Crystal & Space group & Case & Theory & Remark & Result & expt. \\
\hline
Sb4SSe3Te2 & R3m & - & rev-vdW-DF2 & - & volume per atom 28.3 Å3/atom & - \\
tetragonal Ga$_2$Ir$_3$V & P4/mmm & P = 5 GPa & SevenNet-l3i5 (machine-learned potential) & - & bulk modulus 256 GPa & - \\
rhombohedral Pd$_3$PtTe$_6$ & R3m & - & MACE-MPA-0 (machine-learned potential) & - & volume per atom 24.8 Å3/atom & - \\
VTe2 & P63mc & +2.25% biaxial strain in the (0001) plane & rev-vdW-DF2 & - & volume per atom 25.5 Å3/atom & unstrained VTe2 (C2/m): volume 24.47 Å³/atom (diffraction) \\
D019 Co$_3$W & - & (0001)-plane biaxial strain: -1.2% & r2SCAN meta-GGA & - & near-Fermi-level density of states (DOS, window half-width ≈ 0.2 eV) 0.576 states/eV per atom; spin polarisation of the electronic states near the Fermi level 15.74 %; highest spin moment of any atom 0.750 μ_B & - \\
C10H10AuN2Te8 & P-1 & - & HSE06+D3(BJ) & - & calculated electronic band gap 0.00 eV & - \\
tetragonal CNNbW & P4/mmm & - & DFT (PBEsol) & - & volume per atom 10.4 Å3/atom & - \\
Y3Rh2Pt & P4/mmm & - & r2SCAN meta-GGA & - & ΔH$_f$ -1.03 eV per atom & - \\
orthorhombic BrF$_3$Sn & Pmmn & - & rev-vdW-DF2 & - & volume per atom 20.2 Å3/atom & - \\
Mo3InO9 & P6mm & - & optB88-vdW & - & near-Fermi-level density of states (DOS, window half-width ≈ 0.4 eV) 0.310 states/eV per atom; spin polarisation of the electronic states near the Fermi level 16.04 %; highest spin moment of any atom 0.200 μ_B & - \\
S & P3221 & at 1.5 GPa & rev-vdW-DF2 & - & volume per atom 21.5 Å3/atom & S (Fddd) at ambient pressure: volume 25.32 Å³/atom (diffraction) \\
orthorhombic AlCo$_6$Sn$_5$ & Cmmm & (010)-plane biaxial strain: +3.6% & r2SCAN meta-GGA & - & net magnetic moment μ 0.46 μB per atom & - \\
9R perovskite barium metasilicate & - & (0001)-plane biaxial strain: -0.75% & TM & - & hole effective mass m$_h$* harmonically averaged over directions 1.916 m0 & - \\
monoclinic InLaN$_8$Sc$_6$ & C2/m & - & r2SCAN meta-GGA & - & volume per atom 12.6 Å3/atom & - \\
trigonal Al$_2$C$_2$CrNb$_3$ & P3m1 & - & PET-OMat-S (machine-learned potential) & - & C44 126.1 GPa; Voigt-Reuss-Hill Poisson ratio ν$_{VRH}$ 0.232; longitudinal wave speed c$_L$ in a polycrystal 7.014 km s⁻¹; aggregate shear-wave velocity V$_S$ 4.145 km s⁻¹; Θ$_D$ (elastic) 567.6 K & - \\
Zr2CrAu & P4/mmm & - & DFT (PBEsol) & without LO-TO splitting & top zone-centre optical mode 226 cm-1 & - \\